Simulation summary

## Zn₆HgCdTe₈ (P3m1)
HSE06 results
computed minimum direct band gap: 1.295 eV

## Ti₂HfSiO₈ (Cmm2), at 3 GPa
r²SCAN+D3(BJ)-ATM results
computed minimum direct band gap: 2.139 eV

## Na₄Fr₄Te₃Se (I4mm), +3% uniaxial strain along [110], other dimensions held
r²SCAN+D3(BJ) results
computed minimum direct band gap: 2.231 eV

## SrInClBr2 (P21/m), +2.4% biaxial strain in the (001) plane
MS2 results
computed minimum direct band gap: 3.136 eV

## In2PSb (I-42d)
LDA results
remark: doubtful: the gap is so narrow that the bands may be crossed or inverted
computed minimum direct band gap: 0.063 eV

## hexagonal LiO (P63/mmc), -1.5% uniaxial strain along [11-20], other dimensions held
TASK results
computed minimum direct band gap: 3.314 eV
observed: unstrained LiO (P63/mmc): optical gap 3.0 eV (powder, 295 K, UV/Vis diffuse reflectance)

## ZnCd₂BeS₄ (R3m), -2.4% uniaxial strain along [11-20]
DD-RSH-CAM results
computed minimum direct band gap: 2.996 eV

## SnGeSi2O8 (Immm)
HSE06 results
computed minimum direct band gap: 4.596 eV

## In₂H₂O₂SeS (Pm)
r²SCAN+D3(BJ)-ATM results
computed minimum direct band gap: 1.458 eV

## Sn₂TiS₅Se (P3m1)
HSEsol results
computed minimum direct band gap: 0.926 eV

## WTe2 (R3m), +3% biaxial strain in the (0001) plane
HSE06 results
computed minimum direct band gap: 1.119 eV

## ordered Cd₀.₈₇₅Hg₀.₁₂₅S (P3m1)
GLLB-SC results
computed minimum direct band gap: 1.724 eV

## ordered Si₀.₅Ge₀.₅ (P6₃mc)
SCAN+rVV10 results
computed minimum direct band gap: 1.109 eV

## SnCuLa₃Se₇ (P6₃)
r²SCAN+D3(BJ)-ATM results
computed minimum direct band gap: 1.627 eV

## YLuV2Se8 (I-4), -0.75% biaxial strain in the (001) plane
HSE12 results
computed minimum direct band gap: 1.159 eV

## LiTaIrAl (F-43m), +4.5% biaxial strain in the (001) plane
HSE06 results
computed minimum direct band gap: 1.656 eV

## NaBSiS₄ (I-4)
DD-RSH-CAM results
computed minimum direct band gap: 5.220 eV

## Rb2TeBr4 (I4/mmm)
DD-PBE0 results
computed minimum direct band gap: 4.145 eV

## B5N2P2As (I-4m2), at 7.5 GPa
B3PW91 results
computed minimum direct band gap: 1.518 eV

## AlIn₃P₃As (Amm2), -2.4% biaxial strain in the (010) plane
DD-RSH-CAM results
computed minimum direct band gap: 1.747 eV

## cesium azide (P4/mmm)
HSE06@PBE results
computed minimum direct band gap: 5.055 eV

## TlBaO₆I (P312)
r²SCAN+rVV10 results
computed minimum direct band gap: 2.246 eV

## RhZnScO₄ (Imma), +0.75% biaxial strain in the (100) plane
GW (G0W0 from PBE) results
computed minimum direct band gap: 1.791 eV

## Al₄BAs₃Sb₂ (Cm), on the lattice of Ga4BAs3Sb2
HSEsol+SOC results
computed minimum direct band gap: 1.260 eV

## tialite (aluminum titanate)
B1WC results
computed minimum direct band gap: 4.821 eV

## Zn₃Mg₃S₄Se₂ (P4mm)
r²SCAN+SOC results
computed minimum direct band gap: 1.285 eV

## ordered BCl₁.₅I₁.₅ (Pm), at 3 GPa
evGW0@r²SCAN results
computed minimum direct band gap: 5.060 eV

## CdLiAs (R-3m)
HSE06 results
computed minimum direct band gap: 0.689 eV

## beta-germanium nitride, at 10 GPa
r²SCANh results
computed minimum direct band gap: 4.090 eV

## ZrSr₆O₈ (Fm-3m)
HSE06 results
computed minimum direct band gap: 5.291 eV

## PbMgSSe (P-6m2)
B1WC results
computed minimum direct band gap: 1.634 eV

## GeSn2Te3 (P-3m1)
HSE06 results
computed minimum direct band gap: 0.322 eV